Simulation summary

[HSE06+D3(BJ)] ZrS3 [P21/m], Al substituting for S (site 2 of 3), 1 in 36: computed maximum gap around the Fermi energy = 0.832 eV, computed E_gap (HOMO-LUMO) = 0.000 eV [observed: undoped ZrS3 (P21/m): band gap 1.91 eV]
[HSE06+D3(BJ)] In2Ga2SSe3 [P3m1], Cl substituting for Se (site 4 of 6), 4.17% Cl: computed maximum gap around the Fermi energy = 0.891 eV, computed E_gap (HOMO-LUMO) = 0.000 eV
[PBE0] rhombohedral Ag2PbMnCl6 [R-3], V_Cl^{×}, 30-atom supercell (remark: doubtful): computed maximum gap around the Fermi energy = 1.687 eV
[hybrid DFT (HSE06)] In6ReSe7 [P1], middle pair: computed maximum gap around the Fermi energy = 0.760 eV, computed E_gap (HOMO-LUMO) = 0.760 eV